HSE06 on r²SCAN geometries run on a-In–Ga–Zn–O with cation ratio In:Ga:Zn = 1:1:4, Ga atom (bonded to 4 O; 3.86 Å from the defect) (the lower in coupling of 2 such) at an O vacancy with one H 3.0 Å away (charge -1; as H on metal; the missing O was bonded to 1 In and 2 Zn; the metals nearest to the vacant site are In at 1.5 Å, Zn at 1.7 Å, Zn at 2.6 Å, Ga at 3.1 Å and Zn at 3.1 Å) (remark: such values missed their lab check; a learned potential made the glass; metals trap two of the electrons, and in HSE06 such forms are almost never as stable as charge +1) finished: quadrupole interaction constant C_Q of the ⁷¹Ga nucleus = -24.4 MHz
r²SCAN+rVV10 run on polar orthorhombic (Pca21) Hf0.75Zr0.25O2 with Sc on 6.25% of the cation sites and compensating vacancies on 1.56% of the O sites, stress-free, one quasi-random Hf23Zr7Sc2O63 cell, uniform polarization reversal with the polar and spacer layers swapping roles finished: mean anion displacement between the two polarization states, relative to the cations = 0.548 Å, effective charge of an anion over its travel = -1.95 e
r²SCAN-D4/SMD//B3LYP-D4 run on aqueous oxidation of the Si-P bond of Si(OH)3-PH2 (a cluster model of phosphorus-doped silicon) by H2O2, 3 further explicit waters, etchant at 1 mol/L, multistep oxidation (remark: this method missed its lab check; the change with temperature is unreliable; a lower path may exist) finished: log10(k_Eyring/s⁻¹) per bond at 80 °C with 1 mol/L etchant = 1.0
r²SCAN+rVV10 on rescaled r²SCAN geometries run on moly disilicide (space group I4/mmm) finished: heat of formation = -0.5 eV atom⁻¹ [measured: formation enthalpy -131 kJ/mol, or -0.454 eV/atom (298 K, thermochemical tables)]
r²SCAN run on halite-structured AlN with a cation-site Hf occupancy of 2.08% and an anion-site C occupancy of 2.08%, stress-free, one quasi-random Al47HfCN47 cell (remark: the same calculation in r2SCAN+rVV10 missed its lab check) finished: energy relative to the wurtzite phase = 345.1 meV per formula unit
PBEsol ΔSCF on r²SCAN+rVV10 geometries run on silylated SiO₂ (α-cristobalite, (101) face) with 2.4 –OSi(CH₃)₃ and 2.4 residual OH per nm², Hf atom (in a molecule with no bond to the surface; bonded to O and 11 C) of intact adsorbed Hf(MeCp)2Me(OMe), coverage 0.61 per nm² (remark: its lab check passed, but had no case like this; one of several forms of this termination; its calibration, in a metal, may not carry over; less sure for a transition metal in a compound) finished: BE(Hf 4f7/2) relative to E_vac of the surface prior to adsorption (single-line experimental calibration) = 19.86 eV
HSE06 ΔSCF on r²SCAN geometries run on magnesium monoxide, nearest-neighbor F_O–Li_Mg pair, charge 0, atom: Li with 5 O at 2.00 to 2.16 Å and 1 F at 2.34 Å, part of the defect (remark: such values missed their lab check, which had only other elements) finished: Li 1s core-level binding energy shift relative to substitutional Li on the Mg site in charge state -1 = 0.62 eV
DD-PBE0 on r²SCAN geometries run on an extra Sn atom in amorphous La2O3, charge +3, Fermi level at mid-gap, mean over cells' lowest sites (remark: not checked against measurements; a learned potential made the glass; the glass settled further in some cells; this method may prefer other sites) finished: E_sol (ref. free Sn atom) = -2.80 eV
r²SCAN run on AlSb (F-43m) with Ge on 3.12% of the Al sites (5.4×10²⁰ cm⁻³), periodic array of neutral dopants, at the undoped r2SCAN+rVV10 lattice, no spin-orbit coupling (remark: not checked against measurements) finished: theoretical Δ(EC − EV) on doping for the host-like band edges = 0.027 eV
LAK on r²SCAN geometries run on amorphous Ga₂O₃ (a-Ga₂O₃), Ga atom (bonded to 4 O; 3.99 Å from the defect) at an O vacancy holding two H (charge +2; as one H on metal and a hydroxyl; the missing O was bonded to 3 Ga; nearest metals Ga at 1.8 Å, Ga at 1.9 Å, Ga at 2.3 Å, Ga at 3.0 Å and Ga at 3.7 Å) (remark: such values missed their lab check; a learned potential made the glass; the sign means little, as η is near 1) finished: quadrupole interaction constant C_Q of the ⁷¹Ga nucleus = -8.2 MHz
ωB97M-V/SMD//B3LYP-D4 run on attack of aqueous HF₂⁻ that breaks the Si–Si bond of the Si cluster model SiH₃-SiH₃, no further explicit waters, etchant at 1 mol/L, associative path (remark: this method missed its lab check; B3LYP-D4 and ωB97M-V disagree, so the saddle may be misplaced; with so few waters the barrier may be far off) finished: Gibbs free energy of activation ΔG‡ at 25 °C for the greatest climb from the reactants or any previously reached minimum = 70.9 kJ mol⁻¹, log10(k_Eyring/s⁻¹) per bond at 25 °C with 1 mol/L etchant = 0.4, log10 of the bimolecular Eyring rate constant per bond (L mol⁻¹ s⁻¹, 25 °C, dilute limit) = 0.4
DD-r²SCAN run on Si2N2O (space group Cmc21), Cu on Si's site, net spin 1 μB at charge -2 and 0 μB at charge -3 finished: (−2/−3) thermodynamic transition level above the valence band edge = 6.89 eV, (−2/−3) thermodynamic transition level below the conduction band edge = 1.15 eV